{"compound": "CdAlAsTe", "space_group": "Pmn2₁", "method": "r²SCAN", "heat of formation [eV atom⁻¹]": -0.5}
{"compound": "Ca₃SnSe₄", "space_group": "Pm3̄m", "method": "r2SCAN+rVV10", "heat of formation [eV atom⁻¹]": -1.9}
{"compound": "BaSr₃Ag₄", "space_group": "Pm", "system": "(101̄) surface plane", "method": "r²SCAN", "surface energy [J/m^2]": 0.5}
{"compound": "LiLaAg15Ga8Al7Se32", "space_group": "P1", "method": "HSEsol", "atomic volume [Å³/atom]": 24}
{"compound": "LiBa₂Mg₂Al₅N₈", "space_group": "P1̄", "system": "(100) surface plane", "method": "HSE06, as a correction to r2SCAN", "remark": "about 1.0 eV more on a face of like energy", "electron affinity (EA) from the HSE06 hybrid functional [eV]": -0.50, "HSE06 ionization potential of the most stable surface [eV]": 3.08}
{"compound": "Ti₃W₁₀C₁₃", "space_group": "P6̄", "system": "(123̄0) surface plane", "method": "r²SCAN", "surface energy [J/m^2]": 3.0}
{"compound": "Ag₂MgSnS₄", "space_group": "I4̄", "method": "r2SCAN+rVV10", "atomic volume [Å³/atom]": 24}
{"compound": "HfPd2Ag2", "space_group": "Cmcm", "system": "(151) surface", "method": "GGA-PBEsol", "surface energy [J/m^2]": 1.5}
{"compound": "CsSi₃BP₄", "space_group": "P1", "method": "vdW-DF-cx", "heat of formation [eV atom⁻¹]": -0.3}
{"compound": "CHA-type SiO₂", "method": "HSE", "theoretical minimum direct band gap [eV]": 7.55, "measured": "SiO2 (P42/mnm): optical gap 8.75 eV (single crystal, 290 K, optical absorption threshold)"}
{"compound": "Cs₂C₁₄As₃", "space_group": "P1̄", "system": "(001) surface plane", "method": "r2SCAN+rVV10", "surface energy [J/m^2]": 0.2}
{"compound": "Ni20Pt9", "space_group": "P-3", "method": "r²SCAN", "atomic volume [Å³/atom]": 12}
{"compound": "Mo₆Se₇", "space_group": "R3", "method": "r²SCAN", "rigidity modulus [GPa]": 14, "Young's modulus (Y) [GPa]": 37}
{"compound": "Na₂Co₅O₁₀", "space_group": "P1̄", "system": "(001) surface plane", "method": "r2SCAN+U+rVV10", "VBM depth below vacuum [eV]": 3.5}
{"compound": "skutterudite CoAs₃", "space_group": "Im3̄", "method": "r²SCAN", "atomic volume [Å³/atom]": 17, "measured": "volume 17.20 Å³/atom (diffraction)"}
{"compound": "Se₆S", "space_group": "C2", "system": "interstitial H (Hᵢ)", "method": "the study of a defect (r2SCAN+rVV10, against HSE06's band edges)", "defect formation energy E_f (EF at midgap, most favorable chemical potentials) [eV]": 1.32}